Relaxed structures from a DFT study of interstitial Co in PbZrO3 (Pbam)

They can include metastable forms and reference structures, such as a clean host or a free molecule. Learned potentials proposed many of the starting structures, and made any amorphous part.

A periodic cell (CoO48Pb16Zr16, atomic moments summing to 1.1 μB), relaxed in r2SCAN with forces of up to 0.19 eV/Å left:
81
Lattice="-5.9157 0 8.2202 5.9157 0 8.2202 0 11.8259 0" pbc="T T T"
O -0.082 8.948 1.761
O 0.292 2.757 1.881
Zr 1.454 4.475 2.051
Zr -1.388 7.39 2.063
O -0.031 5.854 2.197
O -0.031 11.774 2.41
Pb 1.22 1.487 3.952
O -1.321 1.831 4.089
O 1.68 4.077 4.098
Pb -1.778 4.449 4.114
O -1.601 7.761 4.109
O 1.358 9.99 4.092
Pb 1.833 7.346 4.17
Pb -1.141 10.365 4.172
O 0.041 0.021 5.799
O -2.894 5.907 5.798
O 3.043 5.874 5.784
O 0.106 6.008 5.973
O -2.92 11.798 5.954
Zr 4.415 1.475 6.146
Zr 1.454 4.472 6.136
Zr 1.561 10.308 6.137
O 3.022 11.772 6.073
Zr -1.498 1.478 6.151
Zr -1.389 7.386 6.176
Zr -4.358 10.338 6.172
O 0.083 2.966 6.342
O -2.817 3.058 6.337
O -0.202 9.053 6.345
O -3.146 8.709 6.397
O 2.762 8.677 6.358
O 3.069 3.013 6.474
Pb 1.354 1.368 7.721
O -1.232 1.194 8.186
O 4.787 1.165 8.22
Pb -1.675 4.344 8.213
Pb 4.165 4.428 8.162
O -4.093 4.755 8.23
O 1.798 4.815 8.209
O -1.735 7.033 8.214
O 4.16 7.049 8.217
O 1.237 10.611 8.188
O -4.693 10.72 8.212
Pb -4.653 1.509 8.259
Pb -4.128 7.458 8.255
Pb 1.769 7.452 8.274
Pb -1.155 10.326 8.289
Pb 4.733 10.314 8.25
O -3.026 8.829 9.977
O 2.864 8.791 10.025
O -0.065 8.901 9.975
O 0.178 2.861 10.083
O 3.174 3.14 10.081
O -2.671 3.168 10.089
Co 1.732 1.615 10.211
Zr -1.442 1.457 10.268
Zr 4.416 1.466 10.262
Zr 1.452 4.463 10.268
Zr -1.397 7.389 10.28
Zr 1.538 10.34 10.276
Zr -4.35 10.365 10.274
O 2.931 0.033 10.381
O -3.065 0.144 10.397
O -0.057 5.849 10.422
O -0.116 11.676 10.502
O -2.98 5.968 10.646
O 2.933 5.979 10.631
Pb -1.737 4.411 12.181
O -1.353 1.791 12.339
O 1.641 4.153 12.35
O -1.586 7.775 12.326
O 1.32 10.003 12.328
Pb 1.842 7.36 12.364
Pb -1.113 10.396 12.394
Pb 1.373 1.603 12.749
O 0.019 11.819 14.063
O 0.097 6.009 14.282
Zr 1.444 4.504 14.412
Zr -1.396 7.384 14.379
O 0.132 2.911 14.624
O -0.19 9.042 14.63

A periodic cell (CoO48Pb16Zr16, charge +1, atomic moments summing to 2 μB), relaxed in r2SCAN with forces of up to 0.10 eV/Å left:
81
Lattice="-5.9157 0 8.2202 5.9157 0 8.2202 0 11.8259 0" pbc="T T T"
O -0.143 8.995 1.793
O 0.208 2.817 1.851
Zr 1.44 4.474 2.021
Zr -1.402 7.397 2.059
O 0.013 5.915 2.199
O -0.02 11.813 2.401
Pb 0.99 1.699 4.082
O -1.317 1.86 4.099
O 1.632 4.082 4.096
Pb -1.79 4.504 4.068
Pb 1.823 7.398 4.131
O -1.62 7.741 4.099
O 1.496 10.108 4.1
Pb -1.188 10.45 4.13
O 3.005 5.896 5.731
O 0 0.004 5.795
O -2.906 5.886 5.782
O -2.896 11.783 5.903
O 0.066 5.961 5.995
Zr -1.392 7.391 6.145
O 3.004 11.802 6.144
Zr -1.535 1.464 6.177
Zr 4.431 1.486 6.168
Zr 1.451 4.465 6.17
Zr 1.524 10.346 6.169
Zr -4.349 10.371 6.18
O 0.183 2.84 6.358
O -2.809 3.047 6.435
O 3.138 3.08 6.425
O -3.148 8.71 6.374
O 2.758 8.697 6.384
O -0.176 9.028 6.376
O -1.167 1.12 8.188
O 4.749 1.121 8.23
Pb -4.683 1.531 8.214
Pb 1.236 1.536 8.183
Pb -1.732 4.371 8.192
Pb 4.185 4.367 8.217
O -4.115 4.806 8.211
O 1.795 4.803 8.207
O -1.76 7.059 8.205
O 4.152 7.054 8.21
Pb -4.161 7.449 8.2
Pb 1.764 7.442 8.229
Pb -1.212 10.311 8.248
Pb 4.705 10.3 8.19
O -4.719 10.673 8.192
O 1.191 10.668 8.225
O 0.172 2.849 9.982
O -2.743 3.114 10.018
O 3.139 3.078 10.002
O -3.126 8.728 10.016
O 2.811 8.75 10.009
O -0.188 9.028 10.108
Zr -1.485 1.482 10.242
Zr 4.379 1.458 10.237
Zr -1.421 7.355 10.241
Zr 1.571 10.364 10.24
Zr 1.43 4.444 10.273
Zr -4.394 10.341 10.254
O -2.932 11.821 10.27
O -0.001 5.903 10.411
O 2.98 11.822 10.514
O 0.089 0.055 10.59
O 2.975 5.912 10.632
O -2.941 5.917 10.687
Co -2.896 0.026 12.317
Pb 1.23 1.349 12.296
O -1.444 1.715 12.318
O 1.649 4.084 12.318
Pb -1.801 4.428 12.282
O -1.587 7.75 12.321
O 1.344 9.988 12.319
Pb -0.974 10.062 12.317
Pb 1.834 7.344 12.362
O 0.115 0.078 14.052
O 0.063 5.957 14.228
Zr 1.437 4.434 14.361
Zr -1.411 7.347 14.401
O -0.209 9.046 14.531
O 0.14 2.882 14.672

A periodic cell (CoO48Pb16Zr16, charge +1, atomic moments summing to 2 μB), relaxed in r2SCAN with forces of up to 0.10 eV/Å left:
81
Lattice="-5.9157 0 8.2202 5.9157 0 8.2202 0 11.8259 0" pbc="T T T"
O 0.175 2.848 1.824
O -0.153 9.003 1.78
Zr 1.433 4.478 2.015
Zr -1.41 7.398 2.059
O 0.017 5.931 2.192
O -0.016 0.01 2.403
Pb -1.792 4.479 4.046
Pb 0.966 1.723 4.09
O -1.461 1.822 4.101
O 1.649 4.147 4.094
Pb 1.831 7.388 4.121
O -1.622 7.76 4.101
O 1.402 10.04 4.102
Pb -1.196 10.454 4.144
O 0.023 0.039 5.795
O -2.884 5.868 5.767
O 3.029 5.87 5.784
O 0.086 5.992 6.013
O -2.863 11.747 6.008
O 3.015 11.793 6.03
Zr -1.398 7.39 6.147
Zr -1.548 1.472 6.177
Zr 1.446 4.473 6.169
Zr 1.506 10.328 6.161
Zr -4.343 10.361 6.187
O 0.141 2.873 6.372
O 3.103 3.041 6.432
O -3.162 8.68 6.377
O 2.759 8.699 6.363
O -0.205 9.056 6.38
O -2.839 3.031 6.48
O -1.172 1.103 8.204
O 4.736 1.105 8.214
Pb -4.684 1.528 8.216
Pb 1.245 1.536 8.158
Pb -1.735 4.386 8.197
Pb 4.187 4.371 8.199
O -4.114 4.827 8.206
O 1.787 4.812 8.211
O -1.762 7.062 8.202
O 4.15 7.051 8.213
Pb -4.171 7.433 8.212
Pb 1.761 7.425 8.216
Pb -1.213 10.328 8.239
Pb 4.707 10.299 8.194
O -4.705 10.681 8.213
O 1.197 10.681 8.204
O 0.189 2.832 9.983
O -2.756 3.1 10.015
O 3.14 3.092 9.981
O 2.821 8.749 9.987
O -3.117 8.74 10.054
O -0.153 8.999 10.093
Zr -1.461 1.505 10.239
Zr 4.37 1.462 10.234
Zr -1.411 7.354 10.234
Zr 1.578 10.352 10.23
Zr 1.438 4.441 10.27
Zr -4.417 10.327 10.263
O -2.939 0.007 10.39
O 2.96 0.011 10.422
O -0.003 5.886 10.406
O 0.068 0.025 10.601
O -2.931 5.908 10.64
O 2.978 5.912 10.647
Co -2.863 0.068 12.32
Pb 1.245 1.321 12.271
O -1.399 1.746 12.318
O 1.663 4.067 12.319
Pb -1.801 4.47 12.27
O -1.594 7.681 12.322
Pb -0.952 10.034 12.309
O 1.455 10.029 12.318
Pb 1.835 7.368 12.379
O 0.126 0.074 14.056
O 0.09 5.969 14.233
Zr -1.458 1.507 14.39
Zr 1.446 4.432 14.357
Zr -1.401 7.341 14.405
O -0.187 9.027 14.558
O 0.129 2.896 14.691

A periodic cell (CoO96Pb32Zr32, charge +3, atomic moments summing to 1.9 μB), relaxed in r2SCAN:
161
Lattice="0 11.8259 -8.2202 0 -11.8259 -8.2202 -11.8314 0 -8.2202" pbc="T T T"
O -8.879 -0.06 -22.463
O -10.546 -1.863 -20.552
O -10.21 4.06 -20.555
Pb -10.649 1.446 -20.424
O -8.955 0.017 -18.676
O -5.851 0.084 -18.701
Zr -10.406 -7.384 -18.494
Zr -10.315 -1.51 -18.489
Zr -7.529 1.45 -18.512
Zr -10.404 4.442 -18.502
O -5.79 2.871 -18.355
O -11.645 -9.023 -18.253
O -6.149 -2.79 -18.333
O -11.605 2.769 -18.292
O -8.687 3.111 -18.296
O -9.069 -3.087 -18.23
Pb -4.658 1.324 -17.07
Pb -10.6 -10.329 -16.494
Pb -7.14 -1.497 -16.503
O -4.727 -1.289 -16.462
O -7.182 1.206 -16.463
Pb -7.651 4.344 -16.466
Pb -7.68 -7.45 -16.416
O -10.028 -7.038 -16.434
O -7.692 -4.755 -16.434
Pb -10.115 -4.421 -16.428
O -10.67 -1.145 -16.436
O -1.149 1.105 -16.446
Pb -10.605 1.507 -16.414
O -10.025 4.739 -16.443
O -7.684 7.038 -16.442
Pb -10.106 7.421 -16.444
O -11.739 -8.933 -14.67
O -8.721 -8.749 -14.631
O -9.119 -3.148 -14.602
O -3.129 -3.093 -14.589
O -6.182 -2.717 -14.562
O -11.627 2.797 -14.615
O -3.038 2.8 -14.574
O -8.622 3.119 -14.587
O -9.09 8.706 -14.647
O -5.666 2.786 -14.541
Zr -7.523 -10.387 -14.38
Zr -10.407 -7.385 -14.375
Zr -4.503 -7.361 -14.375
Zr -7.355 -4.444 -14.389
Zr -4.423 -1.566 -14.393
Zr -10.276 -1.473 -14.387
Zr -7.453 1.456 -14.375
Co -4.362 1.483 -14.416
Zr -1.393 1.466 -14.378
Zr -10.399 4.428 -14.384
Zr -4.475 4.524 -14.355
Zr -7.366 7.361 -14.393
Zr -10.324 10.323 -14.392
O -11.735 -5.835 -14.259
O -8.81 -0.053 -14.269
O -3.081 0.121 -14.325
O -11.822 5.887 -14.263
O -5.871 -5.845 -14.215
O -5.694 0.209 -14.196
O -5.929 5.907 -14.229
O -2.872 5.796 -14.051
O -8.828 -5.935 -13.993
O -2.954 -5.914 -14.003
O -11.814 -0.003 -14.01
O -0.048 -0.049 -14.014
O -8.881 5.912 -13.988
Pb -4.818 -10.306 -12.457
Pb -1.801 -7.418 -12.351
Pb -10.056 -4.452 -12.386
Pb -10.053 7.341 -12.356
Pb -7.095 10.239 -12.424
O -7.26 -10.06 -12.343
O -4.267 -7.727 -12.333
Pb -7.716 -7.403 -12.318
Pb -4.12 -4.503 -12.325
O -1.587 -4.11 -12.326
O -7.567 -4.022 -12.329
O -10.51 -1.85 -12.333
O -4.642 -1.78 -12.334
Pb -1.142 -1.537 -12.294
Pb -10.678 1.462 -12.336
O -7.286 1.769 -12.305
O -1.315 1.823 -12.326
O -10.203 4.069 -12.324
O -4.293 4.146 -12.298
Pb -7.726 4.398 -12.331
Pb -4.083 7.413 -12.329
O -7.593 7.791 -12.339
O -4.627 9.998 -12.34
Pb -7.088 -1.602 -12.222
Pb -1.792 4.418 -12.188
Pb -4.664 1.553 -11.737
O -8.869 -5.921 -10.67
O -0.038 -0.036 -10.655
O -8.894 5.923 -10.665
O -2.947 -5.938 -10.633
O -2.95 5.899 -10.607
O -5.897 -5.874 -10.464
O -5.923 0.017 -10.518
O -8.93 -0.004 -10.363
O -3.034 0.053 -10.423
O -5.929 5.945 -10.398
O -0.028 5.866 -10.421
Zr -4.509 -7.358 -10.282
O -0.051 -5.974 -10.334
Zr -7.371 -4.467 -10.272
Zr -1.423 -4.456 -10.284
Zr -10.333 -1.503 -10.272
Zr -4.385 -1.508 -10.268
Zr -7.529 1.44 -10.274
Zr -1.515 1.45 -10.259
Zr -4.512 4.521 -10.257
Zr -7.379 7.386 -10.277
Zr -1.406 7.365 -10.269
Zr -4.389 10.271 -10.305
O -3.155 -3.116 -10.055
O -6.168 -2.77 -10.121
O -5.692 2.796 -10.062
O -2.772 3.086 -10.101
O -3.165 8.668 -10.105
O -2.817 -8.779 -10.021
O -9.066 -3.089 -10.01
O -0.212 -2.82 -10.036
O -8.684 3.108 -10.013
O -0.198 8.991 -10.005
Pb -1.76 -7.378 -8.322
O -4.144 -7.039 -8.213
O -1.806 -4.8 -8.218
Pb -4.174 -4.393 -8.223
Pb -7.154 -1.52 -8.217
Pb -1.212 -1.524 -8.19
O -4.73 -1.249 -8.219
O -10.69 -1.124 -8.218
O -1.167 1.143 -8.218
O -7.132 1.181 -8.207
Pb -1.751 4.371 -8.209
O -4.131 4.786 -8.207
O -1.799 7.039 -8.217
Pb -4.155 7.406 -8.221
Pb -1.23 10.302 -8.221
Pb -4.768 1.464 -8.106
O -3.192 -3.168 -6.354
O -0.231 -2.796 -6.386
O -2.773 3.09 -6.393
O -0.191 8.98 -6.427
O -6.177 -2.78 -6.328
O -5.739 2.824 -6.338
Zr -1.407 -4.472 -6.162
Zr -4.374 -1.484 -6.174
Zr -1.534 1.461 -6.16
Zr -1.408 7.355 -6.161
O -2.936 -0.035 -6.042
O -5.882 0.033 -5.893
Pb -1.136 -1.487 -4.179
O -1.628 -4.131 -4.112
O -1.329 1.823 -4.111
O -0.024 -0.021 -2.45
O -3.01 0.014 -2.106
Zr -1.513 1.444 -2.061

A periodic cell (CoO96Pb32Zr32, charge +1, atomic moments summing to 2 μB), relaxed in r2SCAN:
161
Lattice="0 11.8259 -8.2202 0 -11.8259 -8.2202 -11.8314 0 -8.2202" pbc="T T T"
O -8.862 0.001 -22.451
O -11.825 0 -22.236
O -10.197 4.066 -20.554
O -10.51 -1.845 -20.549
Pb -10.661 1.464 -20.532
O -5.922 0.001 -18.865
O -8.885 0 -18.65
Zr -10.406 -7.377 -18.495
Zr -10.304 -1.475 -18.489
Zr -7.475 1.458 -18.517
Zr -10.407 4.436 -18.502
O -5.76 2.867 -18.251
O -8.692 3.092 -18.258
O -11.632 -9.014 -18.244
O -9.064 -3.091 -18.236
O -6.119 -2.809 -18.244
O -11.638 2.81 -18.244
Pb -10.609 -10.299 -16.441
Pb -7.659 -7.435 -16.441
O -10.049 -7.049 -16.44
O -7.698 -4.776 -16.44
Pb -10.089 -4.39 -16.439
Pb -7.138 -1.526 -16.439
O -4.65 -1.249 -16.44
O -10.654 -1.135 -16.44
Co -2.958 0 -16.44
O -7.103 1.179 -16.441
O -1.266 1.25 -16.44
Pb -10.608 1.529 -16.441
Pb -4.838 1.805 -16.442
Pb -7.678 4.401 -16.441
O -10.057 4.776 -16.44
O -7.691 7.051 -16.44
Pb -10.069 7.426 -16.439
O -11.629 -9.016 -14.637
O -8.683 -8.734 -14.645
O -9.06 -3.088 -14.646
O -3.164 -3.124 -14.563
O -6.116 -2.811 -14.636
O -11.635 2.809 -14.637
O -5.756 2.864 -14.629
O -8.689 3.094 -14.621
O -2.749 3.127 -14.563
O -9.056 8.735 -14.622
Zr -7.443 -10.35 -14.391
Zr -10.405 -7.377 -14.385
Zr -4.501 -7.373 -14.393
Zr -7.341 -4.448 -14.385
Zr -10.303 -1.475 -14.391
Zr -4.399 -1.489 -14.354
Zr -7.474 1.458 -14.364
Zr -1.516 1.49 -14.354
Zr -10.407 4.436 -14.379
Zr -7.34 7.391 -14.379
Zr -10.272 10.368 -14.364
O -2.958 0.001 -14.268
Zr -4.48 4.493 -14.349
O -5.915 -5.905 -14.233
O -8.884 0.001 -14.231
O -5.912 5.935 -14.213
O -8.874 -5.912 -14.003
O -2.95 -5.929 -14.011
O -5.922 0 -14.016
O -8.874 5.914 -14.008
O -2.966 5.931 -14.011
Pb -4.766 -10.355 -12.34
O -7.237 -9.979 -12.331
O -4.293 -7.753 -12.344
Pb -7.714 -7.369 -12.326
Pb -1.791 -7.404 -12.323
Pb -10.033 -4.456 -12.324
Pb -4.124 -4.42 -12.337
O -7.55 -4.065 -12.334
O -1.622 -4.072 -12.316
O -10.51 -1.845 -12.331
O -4.602 -1.848 -12.313
Pb -7.086 -1.462 -12.311
Pb -1.15 -1.47 -12.321
Pb -10.661 1.463 -12.349
Pb -4.766 1.472 -12.323
O -7.237 1.846 -12.33
O -1.314 1.849 -12.313
O -10.197 4.066 -12.326
O -4.293 4.072 -12.316
Pb -1.792 4.421 -12.339
Pb -7.714 4.457 -12.336
Pb -10.033 7.37 -12.335
Pb -4.124 7.406 -12.321
O -7.55 7.761 -12.326
O -4.601 9.978 -12.347
Pb -7.086 10.363 -12.348
O -8.873 -5.913 -10.653
O -5.913 0.009 -10.661
O -0.003 -0.007 -10.661
O -8.873 5.913 -10.657
O -2.965 -5.896 -10.65
O -11.825 0.002 -10.645
O -2.949 5.896 -10.65
O -5.911 -5.889 -10.448
O -0.001 -5.919 -10.427
O -8.863 0 -10.429
O -2.958 0 -10.431
O -5.914 5.922 -10.427
O -0.003 5.892 -10.447
Zr -1.517 -10.336 -10.306
Zr -4.481 -7.332 -10.312
Zr -1.415 -4.451 -10.268
Zr -7.34 -4.435 -10.281
Zr -10.273 -1.458 -10.296
Zr -4.383 -1.46 -10.265
Zr -7.444 1.476 -10.27
Zr -1.534 1.46 -10.266
Zr -4.501 4.453 -10.268
Zr -1.435 7.333 -10.311
Zr -7.342 7.378 -10.275
Zr -4.4 10.337 -10.306
O -2.752 -8.701 -10.097
O -3.167 8.7 -10.098
O -9.058 -3.093 -10.039
O -3.153 -3.092 -10.013
O -6.112 -2.808 -10.023
O -0.196 -2.814 -10.029
O -5.723 2.817 -10.029
O -8.687 3.089 -10.015
O -2.766 3.09 -10.012
O -0.159 8.963 -10.032
Pb -1.745 -7.472 -8.221
O -4.159 -7.15 -8.22
O -1.78 -4.788 -8.22
Pb -4.164 -4.361 -8.219
Pb -7.139 -1.528 -8.219
Pb -1.223 -1.526 -8.219
O -10.644 -1.178 -8.22
O -4.743 -1.125 -8.22
O -7.093 1.136 -8.22
O -1.173 1.126 -8.22
Pb -4.693 1.527 -8.221
Pb -1.752 4.361 -8.221
O -4.136 4.789 -8.22
O -1.756 7.151 -8.22
Pb -4.171 7.474 -8.219
Pb -1.078 10.022 -8.219
O -3.149 -3.089 -6.428
O -6.109 -2.809 -6.417
O -0.193 -2.816 -6.411
O -5.719 2.815 -6.411
O -2.763 3.093 -6.427
O -0.156 8.961 -6.409
Zr -1.415 -4.451 -6.172
Zr -4.381 -1.46 -6.175
Zr -1.533 1.46 -6.175
Zr -1.435 7.333 -6.128
O -0.001 -5.921 -6.013
O -2.958 0.001 -6.009
O -0.005 5.89 -5.992
O -5.912 0.008 -5.779
O -0.003 -0.007 -5.779
O -1.622 -4.071 -4.124
Pb -1.15 -1.471 -4.117
O -1.314 1.849 -4.128
O -2.958 0 -2.172

A periodic cell (CoO96Pb32Zr32, charge -1), relaxed in r2SCAN:
161
Lattice="0 11.8259 -8.2202 0 -11.8259 -8.2202 -11.8314 0 -8.2202" pbc="T T T"
O -8.832 -0.004 -22.457
O -11.722 0.061 -22.286
Pb -10.603 1.325 -20.573
O -10.319 -1.762 -20.544
O -10.203 4.069 -20.545
O -5.868 0.018 -18.855
O -11.693 0.094 -18.789
O -11.775 -5.886 -18.619
O -8.796 -0.04 -18.625
O -11.777 5.97 -18.641
Zr -10.391 -7.391 -18.484
Zr -10.255 -1.466 -18.482
Zr -4.371 -1.461 -18.459
Zr -7.428 1.47 -18.486
Zr -10.406 4.443 -18.5
O -11.662 -8.981 -18.221
O -9.078 -3.143 -18.242
O -6.112 -2.804 -18.241
O -5.724 2.824 -18.243
O -11.7 2.904 -18.161
O -8.708 3.065 -18.236
O -1.169 1.086 -16.455
Pb -10.61 1.482 -16.463
Pb -10.604 -10.322 -16.438
Pb -7.647 -7.461 -16.429
O -10.037 -7.008 -16.428
O -7.701 -4.797 -16.435
Pb -10.087 -4.402 -16.425
Pb -7.071 -1.52 -16.385
O -10.669 -1.179 -16.434
O -4.682 -1.148 -16.387
O -7.081 1.154 -16.436
Pb -4.695 1.496 -16.404
Pb -7.645 4.363 -16.444
O -10.032 4.815 -16.439
O -7.701 7.028 -16.435
Pb -10.092 7.419 -16.442
O -10.669 10.64 -16.433
O -11.662 -8.959 -14.689
O -6.092 -2.866 -14.701
O -8.678 3.113 -14.673
O -2.769 3.092 -14.651
O -8.681 -8.739 -14.625
O -9.055 -3.1 -14.605
O -11.627 2.81 -14.621
O -5.752 2.837 -14.608
O -9.061 8.698 -14.632
O -3.159 -3.1 -14.51
O -0.193 -2.805 -14.545
Zr -7.424 -10.358 -14.386
Zr -10.408 -7.374 -14.374
Zr -4.479 -7.395 -14.393
Zr -7.331 -4.453 -14.382
Zr -10.32 -1.49 -14.381
Zr -7.489 1.45 -14.375
Zr -1.482 1.498 -14.399
Zr -10.397 4.435 -14.392
Zr -4.495 4.456 -14.389
Zr -7.329 7.389 -14.385
Zr -10.253 10.356 -14.391
O -8.952 0.034 -14.313
O -2.915 0.001 -14.264
O -11.814 -5.889 -14.225
O -5.893 -5.914 -14.206
Zr -4.385 -1.456 -14.196
O -11.795 5.919 -14.245
O -5.906 5.925 -14.232
O -2.907 -5.968 -14.057
O -8.856 -5.93 -13.987
O -5.981 -0.029 -14.005
O -8.849 5.898 -13.967
O -2.927 5.903 -14.009
Pb -10.632 1.456 -12.357
Pb -7.72 4.443 -12.358
Pb -4.732 -10.385 -12.331
O -7.224 -10.005 -12.325
O -4.243 -7.746 -12.326
Pb -7.72 -7.388 -12.34
Pb -1.789 -7.385 -12.331
Pb -10.033 -4.456 -12.303
Pb -4.168 -4.518 -12.314
O -1.607 -4.174 -12.322
O -7.537 -4.072 -12.325
O -4.993 -2.179 -12.324
O -10.498 -1.842 -12.323
Pb -1.083 -1.731 -12.334
Pb -7.214 -1.533 -12.295
Co -2.76 0.191 -12.325
Pb -4.864 1.559 -12.326
O -7.565 1.794 -12.322
O -1.358 1.755 -12.327
O -10.178 4.053 -12.325
O -4.233 4.139 -12.326
Pb -1.828 4.496 -12.348
Pb -9.993 7.381 -12.316
Pb -4.12 7.426 -12.312
O -7.53 7.769 -12.323
O -4.573 9.988 -12.323
Pb -7.058 10.354 -12.308
O -8.84 -5.941 -10.665
O -11.817 0.012 -10.665
O -8.829 5.88 -10.676
O -2.888 -5.984 -10.585
O -5.962 -0.015 -10.643
O -2.905 5.884 -10.636
Zr -4.381 -1.454 -10.452
O -5.866 -5.887 -10.445
O -2.898 -0.014 -10.386
O -5.871 5.957 -10.418
Zr -1.521 -10.364 -10.278
Zr -4.479 -7.398 -10.262
Zr -7.331 -4.46 -10.263
Zr -1.413 -4.478 -10.263
Zr -10.324 -1.485 -10.266
O -8.906 -0.012 -10.324
Zr -7.492 1.459 -10.274
Zr -1.481 1.498 -10.261
Zr -4.495 4.455 -10.266
Zr -7.329 7.381 -10.263
Zr -1.423 7.386 -10.268
O -9.088 -3.131 -10.063
O -3.179 -3.119 -10.14
O -0.206 -2.792 -10.098
O -2.788 -8.77 -9.983
O -6.133 -2.832 -9.976
O -5.776 2.855 -10.031
O -2.797 3.067 -9.983
O -3.18 8.7 -10.044
O -0.233 9.044 -10.04
O -8.721 3.073 -9.936
Pb -4.182 -4.322 -8.259
Pb -7.075 -1.506 -8.261
O -4.684 -1.157 -8.265
Pb -4.692 1.499 -8.256
Pb -1.753 -7.436 -8.23
O -4.15 -7.029 -8.211
O -1.775 -4.715 -8.218
Pb -1.23 -1.52 -8.246
O -7.078 1.143 -8.211
O -1.165 1.083 -8.194
Pb -1.755 4.383 -8.232
O -4.154 4.799 -8.22
O -1.769 7.116 -8.209
Pb -4.192 7.505 -8.158
Pb -1.231 10.306 -8.173
O -3.158 -3.105 -6.393
O -6.091 -2.824 -6.409
O -0.21 -2.8 -6.391
O -5.705 2.808 -6.406
O -2.769 3.071 -6.446
Zr -1.425 -4.437 -6.158
Zr -4.376 -1.465 -6.188
Zr -1.526 1.459 -6.156
Zr -1.419 7.345 -6.165
O -2.946 -0.01 -6.003
O -5.885 0.004 -5.79
O -0.007 -0.008 -5.759
O -1.637 -4.075 -4.103
Pb -1.181 -1.456 -4.098
O -1.351 1.855 -4.106
O -2.924 -0.029 -2.207
